Simulation summary

L12 MnNi3 [Pm-3m], +1% uniaxial strain along [110] / optB88-vdW / calculated bandgap energy 0.00 eV; vs experiment: unstrained MnNi3 (ordered fcc, Pm-3m): band gap = 0 eV (metallic, no gap)
Lu3ScS8 [P1] / HSE / calculated bandgap energy 2.72 eV
Ca2MnAg3Ge4 [C222] / SevenNet-l3i5 (machine-learned potential) / E_f -0.32 eV atom⁻¹
Nb8AsP7 [Cmm2] / DFT-LDA / D(E) averaged from about 0.4 eV below to about 0.4 eV above E_F 0.283 states/eV per atom
Ba3Lu2O6 [I4/mmm] / MACE-MPA-0 (machine-learned potential) / volume per atom 18.4 Å3/atom
CsLiSnF6 [P312], in the unit cell of CsLiTiF6 / HSE / calculated minimum direct band gap 7.901 eV
In5AlAs6 [P3m1], -2.25% [1-100] uniaxial strain / r²SCAN (remark: without LO-TO splitting) / highest phonon wavenumber at q = 0 (without LO–TO splitting) 358 cm⁻¹
Al6As5N [P31m] / PET-OMat-S+D3(BJ) (machine-learned potential) / bulk modulus B 85 GPa
Mg2Zn4SeS4Te [P3] / GGA-PBEsol / directionally averaged hole effective mass (harmonic mean) 0.377 m_e / isotropic shear modulus μ (Hill approximation) 23.69 GPa / Young's modulus E in the Hill approximation 63.11 GPa / elastic stiffness coefficient c11 98.95 GPa / elastic stiffness coefficient c12 51.01 GPa / elastic stiffness coefficient c13 40.65 GPa
LiTiRuBi [F-43m], in the unit cell of LiTiRuSb / M08-SO / calculated bandgap energy 3.84 eV
VNi5 [C2/m], +1.5% [001] uniaxial strain / r²SCAN / volume per atom 10.8 Å3/atom
Se [R-3] / rVV10 / volume per atom 27.6 Å3/atom; vs experiment: volume = 27.51 Å³/atom (diffraction)
La4Hg3Ga [R-3m] / HSE / E_f -0.59 eV atom⁻¹
Zr2Ge [P4/nmm] / DFT-LDA / bulk modulus B 132 GPa
CsYSe2 [R3m] / SCAN / calculated minimum direct band gap 2.832 eV
InGaTe3 [Cmc21] / r2SCAN+D3(BJ) / highest phonon frequency at q = 0 for the cell used in the calculation 230.7 cm⁻¹
Cd2ZnTe3 [P3m1], +0.5% isotropic strain within the (0001) plane / SevenNet-0 (machine-learned potential) / elastic strain energy 0.294 meV/atom / direction-averaged in-plane stress σ_ip (positive for tension) 0.280 GPa
Mo2WRh5 [Amm2] / HISS+SOC / calculated bandgap energy 0.00 eV
Y2ScInN4 [Cmmm], -2.4% isotropic strain within the (001) plane / DFT-LDA / calculated bandgap energy 0.68 eV
Fe5Ge [Cmmm] / PBEsol+DMFT / largest persistent d-electron local moment in the paramagnet 2.246 μB / largest instantaneous d-shell magnetic moment 2.569 μB
PdNiIn2 [Fm-3m] / GGA-PBEsol / Debye temperature derived from elastic moduli 244.2 K
Y2C3N6 [C2/m], (001) plane strained biaxially by -4.5%, remaining dimensions unchanged / r²SCAN (remark: without LO-TO splitting) / highest phonon wavenumber at q = 0 (without LO–TO splitting) 2164 cm⁻¹
InGa3N3As [Cm] / GGA-PBEsol / D(E) averaged from about 0.2 eV below to about 0.2 eV above E_F 0.066 states/eV per atom
VCo [P2/m] / r²SCAN / volume per atom 11.4 Å3/atom